First-principles data

When a 2D sheet of Pt3S5Se in Cm (2 layers) is calculated with PET-OMat-S+D3(BJ) (machine-learned potential), the cleavage energy Ecl is 0.64 J/m^2. We ran HSEsol on the (110) surface of Sc2TiZn3 in P4/mmm (4.6 Å film) and found that its work function φ is 4.02 eV. We ran PBEsol on AlIn2PSb2 in Pm and found that its reflectivity R(λ = 589 nm) is 41.97 %, its index of refraction at 589 nm is 4.265, its Im(ñ) at 589 nm is 1.296, its index of refraction at 193 nm is 0.812 and its Im(ñ) at 193 nm is 2.176. When the intermetallic Mg2NiAg(110) surface in P4/mmm (15.2 Å film) is calculated with r²SCAN, the surface formation energy is 1.16 J/m^2. When vanadium on the cadmium site (next to 4 Te) in Cd3Hg2Se2Te3 in Cm (1 in 9) is calculated with BEEF-vdW (remark: doubtful: the moment doesn't fit the electron count, so bands are partly filled on this k-mesh), the total spin moment ms of the cell is 2.751 Bohr magnetons and the largest single-site spin moment (m_max) is 2.357 Bohr magnetons. When the AlAs3Ga4Sb2(11-20) surface in R3m (4.1 Å film) is calculated with r²SCAN, the electron affinity (EA) is 3.67 eV. When tin on the niobium site (Sn_Nb) in NbVO5 (niobium vanadium oxide) in C2/m (1 in 6) is calculated with r²SCAN (remark: doubtful: it includes the strain energy of another functional's geometry), the substitutional energy is 6.02 eV. We ran r²SCAN on the (0001) facet of MgMn2F6 (magnesium manganese fluoride) in R-3 (5.1 Å film) and found that its calculated energy band gap is 3.69 eV. When Hg3SSe2 in Cmc2_1 is calculated with PET-OMat-S+D3(BJ) (machine-learned potential), the modulus of rigidity (Hill average) is 13.06 GPa, the VRH-averaged elastic modulus E is 36.00 GPa, the isotropic Poisson ratio (VRH) is 0.379, the longitudinal sound velocity vl (polycrystalline) is 2.940 km/s, the aggregate shear-wave velocity VS is 1.299 km/s and the Debye temperature ΘD from the average sound velocity is 143.2 K. We ran LDA on the (010) facet of NbFeP (niobium iron phosphide) in Pnma (7.1 Å film) and found that its mean density of states in a window of roughly ±0.2 eV centred on EF is 1.002 states/eV per atom, its spin polarization near EF is -15.04 % and its largest single-site spin moment (m_max) is 1.155 Bohr magnetons. When phosphorus on the tellurium site (PTe) in wurtzite zinc telluride (1 in 18) is calculated with HSE06, the calculated width of the largest electronic gap close to EF is 2.251 eV and the calculated energy separation between the highest filled and lowest empty states is 0.000 eV. Measurements on ZnTe (P63mc) find a band gap of 2.3 eV (nanostructure, micro-photoluminescence of single nanowires at room temperature). We ran r²SCAN+D3(BJ) on In4S3Se in P1 and found that its S–neighbour distance averaged over the 3 closest atoms is 2.565 Å. When the (100) surface of Au2AgIn in I-4m2 (8.2 Å film) is calculated with HSEsol+SOC, the work function φ is 4.51 eV. We ran BEEF-vdW on the intermetallic NbNi4(001) surface in Imma (12.2 Å film) and found that its mean density of states in a window of roughly ±0.2 eV centred on EF is 0.762 states/eV per atom. When the (010) surface of NiCo2Se4 in C2/m (7.1 Å film) is calculated with PBEsol, the surface formation energy is 0.80 J/m^2. When the zinc blende aluminium arsenide(110) surface in F-43m (12.1 Å film) is calculated with PBEsol+D3(BJ) (remark: doubtful: it includes the strain energy of another functional's geometry), the surface formation energy is 1.07 J/m^2. We ran r²SCAN on the (100) surface of D023 MgAg3 in I4/mmm (8.1 Å film) and found that its work function φ is 3.94 eV. We ran r²SCAN on palladium on the indium site (PdIn) in chalcopyrite copper indium selenide (1 in 8) and found that its calculated energy separation between the highest filled and lowest empty states is 0.000 eV. When the fluorite-type PtSn2(110) surface (6.8 Å film) is calculated with r²SCAN, the work function φ is 4.53 eV. When tin on the silicon site (SnSi) in ilmenite-type magnesium metasilicate (1 in 14) is calculated with r²SCAN, the substitutional energy is 4.33 eV. We ran rVV10 on a neutral missing sulfur atom (VS) in Hf3SSe3Te2 in P3m1 (36-atom cell, from the pure elements) and found that its E_form is 4.54 eV. We ran PBEsol on a neutral missing antimony atom (VSb) (8-fold site) in CaMnSb2 (calcium manganese antimonide) in P4/nmm (32-atom cell) (remark: not the ground state; doubtful: it relaxed to a cell whose proportions differ from the given one's by over 8%) and found that its mean density of states in a window of roughly ±0.4 eV centred on EF is 0.747 states/eV per atom, its spin polarization near EF is -9.39 %, its total spin moment ms of the cell is 25.76 Bohr magnetons and its largest single-site spin moment (m_max) is 3.287 Bohr magnetons. When Ag2BaS3SnTe in P1 is calculated with PBEsol, the volume is 26.3 Å³ per atom. When tantalum on the strontium site (TaSr) in SrCaGe (strontium calcium germanide) in P31m (1 in 9) is calculated with r²SCAN, the lattice parameter along the a axis is 8.029 Å, the c lattice constant is 4.874 Å, the mean dopant–neighbour distance over the 15 closest atoms is 3.675 Å and the change in cell volume per atom is -1.494 %.